Computed values

## YZr2N3 [I4/mmm]
LAK results
volume: 13.2 Å³/atom

## CuAl6 [C2/m], at a pressure of 15 GPa
LDA (VWN) results
density of states within about 0.2 eV of the Fermi level: 0.306 states/eV per atom

## SrSnO3 [Imma]
GLLB-SC results
mean electron effective mass: 0.34 m_e

## titanite-type CaGe2O5 [C2/c], at a pressure of 16 GPa
PBEsol results
calculated band gap: 3.58 eV

## Hg2Zn3Se4Te [Imm2]
r2SCAN results
lattice constant a: 4.186 Å
lattice constant b: 4.206 Å
lattice constant c: 30.06 Å
density: 6.530 g/cm³
mean distance to the nearest neighbour: 2.551 Å

## Ru2Ni3Al3Si2 [Amm2], (001) biaxial strain, ε = +2%
r2SCAN results
longest distance from Al to its first shell of neighbours: 2.981 Å
strain normal to the (001) plane: -1.500 %

## AlGaSnBi2 [P4/nmm]
HSE06 results
remark: doubtful: it includes the strain energy of another functional's geometry
formation energy: 0.19 eV/atom

## tetragonal BiOBr [P4/nmm], (001) biaxial strain, ε = -1.5%
r²SCAN+D3(BJ) results
calculated band gap: 2.70 eV
expt.: unstrained BiOBr (matlockite, P4/nmm): band gap = 2.7 eV (approximate value)

## ErCu2As2 [P-3m1], constrained to the UCu2As2 lattice
HSE06 results
net magnetic moment: 0.58 μB/atom

## Zr3NbTi2Ge4 [Amm2], (100) biaxial strain, ε = +1.6%
r2SCAN results
reflectance at 589 nm: 49.34 %
refractive index at 589 nm: 3.385
extinction coefficient at 589 nm: 2.738
refractive index at 193 nm: 2.079
extinction coefficient at 193 nm: 2.636

## ordered Sr0.5Ca0.5SnO3 [P4/mmm]
G0W0+BSE results
reflectance at 589 nm: 10.84 %
refractive index at 589 nm: 1.981

## BaPdBi2 [Cmcm], on the lattice of BaNiBi2
PBEsol results
calculated band gap: 0.00 eV

## Ta8Ru3In [P4/mmm]
PBEsol results
volume: 16.9 Å³/atom

## Fe3Ni5 [P4/mmm]
PBEsol results
volume: 10.7 Å³/atom

## TiMo4Cu [F-43m]
r2SCAN results
density of states within about 0.2 eV of the Fermi level: 1.176 states/eV per atom
shear modulus (Hill average): 61.24 GPa
Young's modulus (Hill average): 165.9 GPa
elastic constant C11: 243.5 GPa
elastic constant C12: 162.6 GPa
elastic constant C44: 80.89 GPa

## VRh3 [Pm-3m]
LDA results
volume: 13.0 Å³/atom
expt.: volume = 13.55 Å³/atom (diffraction)

## Fe13Ga3 [Amm2], at a pressure of 2.5 GPa
r2SCAN results
volume: 11.9 Å³/atom

## C20H12F2N4O4 [C2/c]
HSE06+D3(BJ) results
remark: doubtful
hole mass (harmonic mean over directions): 6.782 m_e

## Li2PbCrO4 [I-42m]
OFR2 results
formation energy: -1.80 eV/atom

## Sr5Ga5Si [P-6m2]
r²SCAN+rVV10 results
density of states within about 0.4 eV of the Fermi level: 0.326 states/eV per atom

## TlHgBr3 [Pm-3m]
PET-OMAD-S (machine-learned potential) results
formation energy: -0.62 eV/atom

## RuPt4NiGe4 [Amm2]
LDA results
remark: doubtful: it includes the strain energy of another functional's geometry
formation energy: -0.29 eV/atom

## LiCa2AgCl6 [R3], +2% equibiaxial strain in (0001), other strain components zero
PBEsol results
mean electron effective mass: 0.48 m_e

## Fr2Sb3 [Fmmm], constrained to the Fr2Bi3 lattice
PBEsol results
mean distance to the nearest neighbour: 3.295 Å
mean distance from the Sb site to its 2 nearest neighbours: 2.808 Å